Calculated properties

[HSE06] trigonal Ni2PtRu6 (P-3m1), under 6 GPa: N(E) within ~0.2 eV of E_F = 0.841 states/eV per atom
[r2SCANh] anti-La2O3-type Mg3N2, +3% (11-20) biaxial strain, out-of-plane dimension fixed: computed direct gap E_g,dir = 2.571 eV [measured: unstrained Mg3N2 (anti-bixbyite, Ia-3): band gap = 2.8 eV]
[r2SCAN] orthorhombic CoCd4 (Ibam): computed bandgap energy = 0.00 eV
[RPA@r2SCAN] orthorhombic ZrWSe4 (Cmm2): formation energy from the elements = -0.86 eV per atom
[mBJ] SiGeC2 (P3m1), at 2 GPa: average electron effective mass = 0.41 m0
[PBEsol] cubic NaCs2NF6 (Fm-3m): average electron effective mass = 1.51 m0
[HSE06] monoclinic VRbS2O8 (C2/m), cell parameters taken from KVS2O8: total magnetic moment per atom = 0.17 μB/atom
[PBEsol] Y2Pt2O5 (P42/m) (remark: doubtful): direction-averaged hole mass m_h (harmonic mean) = 6.601 m0
[r2SCAN+SOC] orthorhombic Ag4RbFr3 (Pmmm): average volume per atom = 43.3 A^3/atom
[HSE06] RbLiMoO4 (P31c) (remark: doubtful): average electron effective mass = 3.98 m0
[PBEsol] monoclinic InAu5Pd6 (P2/m): mass density = 15.11 g/cc, average nearest-neighbor distance ⟨d_NN⟩ = 2.764 Å, lattice parameter along the a axis = 4.688 Å, b-axis length = 5.920 Å, c = 6.941 Å, cell angle beta (conventional cell) = 97.32 degrees
[HLE17] orthorhombic Cd2SeS (Pmc2_1): direction-averaged hole mass m_h (harmonic mean) = 0.502 m0, 50th-percentile optical transition energy = 5.865 eV
[HSE06] YTaN2O (P4mm), at 5 GPa: computed direct gap E_g,dir = 2.234 eV, direction-averaged hole mass m_h (harmonic mean) = 0.453 m0 [measured: YTaN2O (alloy, Pnma) at ambient pressure: band gap = 2.1 eV (diffuse reflectance)]
[MACE-MPA-0 (machine-learned potential)] monoclinic Al4Ga2N3As3 (Cm) (remark: doubtful: it relaxed to a cell whose proportions differ from the given one's by over 8%): average volume per atom = 16.2 A^3/atom
[EAM (force field)] monoclinic Pt5Co (C2/m): B_0 = 283 GPa
[N12] UPTe (P4/nmm) (remark: without LO-TO splitting): maximum zone-center phonon frequency (no LO-TO splitting) = 333 cm-1